DFT results

1. Ca₄AsS₂Cl (I4/mmm, no. 139): PET-MAD-S 1.6 (machine-learned potential) shear modulus (VRH average) 33.45 GPa, aggregate Young's modulus Y (VRH) 81.54 GPa, elastic tensor component C11 116.7 GPa, elastic tensor component C12 18.84 GPa, elastic tensor component C13 18.69 GPa, elastic tensor component C33 91.75 GPa
2. RbInSbH (P3m1, no. 156): PBEsol elastic tensor component C13 11.79 GPa, elastic tensor component C33 22.23 GPa, elastic tensor component C44 13.69 GPa, Hill-averaged Poisson ratio 0.241, polycrystalline longitudinal elastic wave velocity v_l 2.984 km/s, polycrystalline transverse sound velocity 1.743 km/s
3. InAl₃Sb₄ (R3m, no. 160): r2SCAN calculated density 4.598 g/cm^3, nearest-neighbor distance averaged over all atoms 2.689 angstrom, lattice parameter a 4.432 angstrom, unit-cell parameter c 43.48 angstrom, ⟨d_NN⟩ (Sb site, 4-fold coordination) 2.716 angstrom
4. AlB (R3m, no. 160): MS-PBEl average volume per atom 11.3 A^3/atom
5. WRuIrCu (Pmmm, no. 47): AM05 computed band gap 0.00 eV
6. MgCd₂S₂Se (Imm2, no. 44): PBEsol average volume per atom 25.1 A^3/atom
7. PtCuGa4 (P4/mmm): HSE06 computed band gap 0.00 eV
8. Co₅Ge (P2/m, no. 10): r2SCAN magnetization M 1.41 μB per atom
9. Nb₃W₃AlSn (R3, no. 146): PET-OMAD-S (machine-learned potential) (remark: without LO-TO splitting) highest phonon wavenumber at q = 0 (without LO–TO splitting) 297 1/cm
10. SiGe₃O₈ (P1, no. 1): r2SCAN frequency of the highest optical mode at Γ in the computed cell 1075 1/cm, energy of mixing ΔE_mix (reference states: GeO₂ and SiO₂, both in space group C2) 6.678 meV atom⁻¹
11. BaSr₂CaSe₂S₂ (P2/m, no. 10): PBEsol bulk elastic modulus 48 GPa
12. V₂MoMn (F4̄3m, no. 216): mBEEF N(E) within ~0.2 eV of E_F 0.627 states/eV per atom, ⟨v_F⟩ 4.649 10⁵ m/s
13. wolframite-type InVO4 (P2/c), -0.75% biaxial strain in the (100) plane: MS0 computed smallest valence-to-conduction band gap at the same k-point 2.166 eV
14. Al₂PSb (R3m, no. 160), P = 1 GPa: PBEsol lowest optical phonon frequency at Γ (imaginary shown as negative) 39.12 1/cm, average κ_L at room temperature 17.50 W/(m K), lattice contribution to the thermal conductivity normal to the c axis at room temperature 21.21 W/(m K), Tr(κ_L)/3 at room temperature with zero isotopic mass variance 17.64 W/(m K)
15. In₄AlN₅ (Imm2, no. 44), +2.4% [010] uniaxial strain: SevenNet-l3i5 (machine-learned potential) average volume per atom 15.0 A^3/atom
16. β-MoNi₄: r2SCAN+rVV10 enthalpy of formation -0.04 eV per atom
17. In₂GeO (I4̄2d, no. 122): HSE06 enthalpy of formation -0.43 eV per atom
18. tungstenite (tungsten disulphide) (P6₃/mmc, no. 194), +0.75% [112̄0] uniaxial strain: GFN1-xTB (tight binding) average volume per atom 17.2 A^3/atom [measured: unstrained WS2 (P63/mmc): volume 17.68 Å³/atom (diffraction)]
19. MoNi (P2₁/m, no. 11): HSE06 enthalpy of formation 0.11 eV per atom
20. spinel nickel germanate: mBEEF largest local spin magnetic moment μ_spin 1.667 μB [measured: ordered moment 2.2 μB (cubic, for Ni, 4.2 K)]
21. InGaN₂ (I4̄2d, no. 122): PET-MAD-S 1.6+D3(BJ) (machine-learned potential) average volume per atom 13.2 A^3/atom
22. ScZnIn (F4̄3m, no. 216): LDA+SOC N(E) within ~0.2 eV of E_F 0.246 states/eV per atom, ⟨v_F⟩ 3.611 10⁵ m/s
23. WRhPt (Imm2, no. 44): PET-OMAD-S (machine-learned potential) shear modulus (VRH average) 135.9 GPa, aggregate Young's modulus Y (VRH) 353.7 GPa, Hill-averaged Poisson ratio 0.301, polycrystalline longitudinal elastic wave velocity v_l 5.104 km/s, polycrystalline transverse sound velocity 2.721 km/s, Debye temperature from elastic constants 370.9 K
24. InZn2Sn (Fm-3m): HSE06 enthalpy of formation 0.18 eV per atom
25. Al₄PAs₂Sb (R3m, no. 160): PBEsol hole effective mass (harmonic mean over directions) 0.264 m0, shear modulus (VRH average) 37.30 GPa, aggregate Young's modulus Y (VRH) 94.80 GPa, elastic tensor component C11 125.2 GPa, elastic tensor component C12 43.30 GPa
26. PtNi₄Al₅ (P4/mmm, no. 123): rSCAN N(E) within ~0.2 eV of E_F 0.389 states/eV per atom
27. Ti₂Al (P6₃/mmc, no. 194): r2SCAN average volume per atom 16.5 A^3/atom
28. LiLuPdSn (F-43m): SG4 (remark: without LO-TO splitting) highest phonon wavenumber at q = 0 (without LO–TO splitting) 353 1/cm
29. 3C-silicon carbide (F4̄3m, no. 216), +4.5% (111) biaxial strain: PBEsol (remark: without LO-TO splitting) highest phonon wavenumber at q = 0 (without LO–TO splitting) 768 1/cm [measured: unstrained SiC (3C (zinc blende), F-43m): highest zone-centre phonon 797.5 cm⁻¹ (292 K, FTIR reflectance)]
30. Sc₂AgC (R3̄m, no. 166): r2SCAN ρλ figure of merit for basal-plane transport 11.16 10⁻¹⁶ Ω m², product of resistivity and electron mean free path along the c direction 13.78 10⁻¹⁶ Ω m²
31. TiTa₂AlC₂ (P6₃/mmc, no. 194): LAK enthalpy of formation -0.75 eV per atom
32. rutile ruthenium oxide, +3% (110) biaxial strain: r2SCAN λ_ep 0.486, electron mean free path at room temperature 5.440 nm